HSE06+D3 gives ZnTiN2 in P3m1 a theoretical electronic band gap of 2.2 eV.
As measured, GaP (F-43m) has a band gap of 2.26 eV (300 K). HSE gives cubic gallium(III) phosphide a theoretical electronic band gap of 2.3 eV.
r²SCAN+rVV10 predicts that TlHfSe2 in R-3m has a theoretical electronic band gap of 0.0 eV.
r²SCAN gives Ba₃CaTb₈Pd₄O₂₀ in I4 (remark: 4f levels left out) a theoretical electronic band gap of 2.6 eV.
Measurements on Cs2NaTbCl6 (Fm-3m) find an optical gap of 5.08 eV (nanostructure, UV-vis absorption). HSE predicts that elpasolite Cs₂NaTbCl₆ (remark: 4f levels left out) has a theoretical electronic band gap of 6.5 eV.
Measurements on ZrNCl (R-3m) find a band gap of 2.5 eV. HSE gives alpha-zirconium nitride chloride a theoretical electronic band gap of 2.9 eV.
DD-r²SCANH with spin-orbit coupling predicts that layered LiRhO2 in R-3m has a theoretical electronic band gap of 3.5 eV.
vdW-DF-cx gives Hf2Br6Cl in P-1 a theoretical electronic band gap of 0.3 eV.
GGA-PBE gives half-Heusler TiFeSb a theoretical electronic band gap of 0.0 eV.
HSE predicts that ordered In₀.₂₅Al₀.₇₅N in Pmn2₁ has a theoretical electronic band gap of 3.9 eV.
HSE predicts that NaLiAl₂O₄ in R3̄m has a theoretical electronic band gap of 7.4 eV.
HSE predicts that KCoO₂ in P4/nmm has a theoretical electronic band gap of 3.2 eV.
HSE predicts that SrLa2S3F2 in P4/nmm has a theoretical electronic band gap of 2.4 eV.
HSE gives LuScV₂O₈ in I4̄m2 a theoretical electronic band gap of 4.3 eV.
HSE predicts that LiCuO₂ in C2/m has a theoretical electronic band gap of 2.3 eV.
GGA-PBE gives La2ThN3 in P-3m1 a theoretical electronic band gap of 0.0 eV.